With r2SCAN+rVV10, we obtain for Mn3Re2O10 (R-3m) an energy of exfoliation of 13.4 meV/Å².
With r2SCAN, we obtain for B2 TaMo a volume per atom of 16.6 Å³ per atom.
Calculations on the Hf7N (10-13) surface (P63/mmc) with PBEsol yield a surface energy γ of 2.10 J m-2.
With r2SCAN+rVV10, we obtain for Na3W10Si16 (I4/mmm) a volume per atom of 15.3 Å³ per atom.
With HSE06, as a correction to r2SCAN+rVV10, we obtain for the (0001) surface of Mg3Sc2Al8Te8S10 (R-3m) a HSE06 ionisation potential (IP) for the lowest-energy facet of 7.81 eV and an electron affinity χ calculated with HSE06 of 5.10 eV.
With a Pourbaix diagram (r2SCAN, with tabulated energies of ions and oxides), we obtain for CuZn23Mo7TcN32 (P1) (pH: 7) a Pourbaix decomposition energy at pH 7 and 1.23 V of 2.38 eV per atom, a dissolved plus gaseous atom fraction on an O- and H-free basis (pH = 7, E = 1.23 V) of 98 % and a volume ratio of oxygen-containing solid products to the parent phase at pH 7 and 1.23 V of 0.0.
Calculations on Se on Br's site in CuAlBr4 (Pnma) with the study of a defect (r2SCAN+rVV10, against HSE06's band edges) yield a formation energy of the defect with the Fermi level at mid-gap, under growth conditions that favour it of 1.09 eV.
With r2SCAN, we obtain for RbZr4O2N3 (P63/mmc) an elongation of the equilibrium crystal shape of 1, a flatness of the equilibrium crystal shape of 7.44, a percentage of total facet area from the dominant form in the equilibrium morphology of 79 %, a weighted surface energy of the Wulff shape of 0.48 J m-2, a formation energy E_f of 5 nm NPs of -2.124 eV per atom and a sphericity Ψ of the equilibrium particle shape of 0.52.
Calculations on Cu2ZnO2 (P3121) with the study of doping limits (r2SCAN, against HSE06's band edges) yield a VBM-referenced Fermi energy at the hole-doping limit of -0.45 eV and an n-type doping limit (E_CBM − E_F) of 0.69 eV.
Calculations on a H interstitial in VW2B4 (Immm) with r2SCAN yield a ΔM_tot of the cell on adding one H atom of 0.00 μB.
With r2SCAN, we obtain for FePtAl2 (P4/mmm) a net spin moment of 0.00 μB per atom.
With r2SCAN, we obtain for the Hf2Ta4Rh5Ir2Sb7 (11-1) surface (P1) (remark: may be polar) a surface energy γ of 1.83 J m-2.
With r2SCAN, we obtain for Ba6Zn6Ge6O23(O2) (P1) a self-trapping energy E_ST of a hole of 1.50 eV and a single-particle level of the hole polaron measured from the VBM of 3.17 eV.
With r2SCANh, we obtain for Cu16In8Al7TcS32 (P-4) a crystal density of 4.26 g/cc.
Calculations on CsBa6TiRu4O18 (P-3m1) (face: (0 0 1)) with r2SCAN+rVV10 yield a proportion of the equilibrium crystal habit covered by {0001} faces of 55 %.
Calculations on CaBe2P2 (P-3m1) with HSE06 yield a calculated minimum direct band gap of 2.18 eV.
With r2SCAN+rVV10, we obtain for the Li2SiTeSe2 (100) surface (Cmc21) (atoms: as cut, against: water) an E_vac − E_VBM (semilocal DFT) of 4.88 eV and a semilocal electron affinity χ = E_vac − E_C of 2.53 eV.
Calculations on the L10 MnGa (110) surface (P4/mmm) (slab: large) with RPBE yield an energy of hydrogen adsorption with the revised Perdew–Burke–Ernzerhof (RPBE) functional of 0.10 eV, an energy of nitrogen adsorption with the revised Perdew–Burke–Ernzerhof (RPBE) functional of 0.06 eV and a RPBE adsorption energy difference E_ads(H) − E_ads(N) of 0.04 eV.
With HSE06, we obtain for La24V7BO48 (Pm) (remark: the magnetic order is undecided) a max. atomic moment of 1.44 μB, a μ_0M of 0.13 T and an energy advantage of parallel spin alignment over the best alternative arrangement of 0.0 meV per magnetic atom.
With r2SCANh, we obtain for PbCu16Ga16Se16S15 (P2) a calculated electronic band gap of 1.01 eV.
Calculations on Mo3O8 (P21/m) with r2SCAN+U yield a max. atomic moment of 0.42 μB, a μ_0M of 0.00 T and an energy advantage of parallel spin alignment over the best alternative arrangement of -6 meV per magnetic atom.
With r2SCAN, we obtain for Cr6C5N (P-62m) a net spin moment of 0.00 μB per atom.
With r2SCAN+rVV10, we obtain for the Zr2As (001) surface (I4/mmm) an electron work function of 2.96 eV.
With HSE06, we obtain for Al7O9N (C2/m) a calculated minimum direct band gap of 4.46 eV.
Calculations on Li3VO4 (Pnma) with r2SCAN+U yield a volume per atom of 10.7 Å³ per atom. Measurements on Li3VO4 (Pmn21) find a volume of 10.65 Å³/atom (diffraction).
Calculations on Ru2AlSi (Fm-3m) with r2SCAN yield an average formation energy E_f for a vacancy set of 2.17 eV.
With r2SCAN, we obtain for the Mg8Bi7 (0001) surface (P-3m1) (slab: large) an adsorption energy E_ads of Cl at the r2SCAN level of -1.16 eV.
Calculations on CaLa2Te4 (R-3m) with HSE06 yield a calculated minimum direct band gap of 2.34 eV.
With r2SCAN+U, scaled to measurement, we obtain for Ca4Nb2O9 (P21/c) (ion: Mn2+) a r²SCAN+U emission energy E_em of Mn²⁺ of 1.68 eV.
With r2SCAN+U, we obtain for NiMn2TiO6 (R-3) a volume per atom of 10.2 Å³ per atom.
With r2SCAN, we obtain for Mg2Ti6C7 (Fm-3m) (remark: the magnetic order is undecided) a max. atomic moment of 0.27 μB, a μ_0M of 0.13 T, a magnitude of the spin polarisation P at the Fermi energy of 1 % and an energy advantage of parallel spin alignment over the best alternative arrangement of 3 meV per magnetic atom.
With HSE06, we obtain for ordered SnSe1.5S0.5 (C2) a calculated minimum direct band gap of 2.15 eV.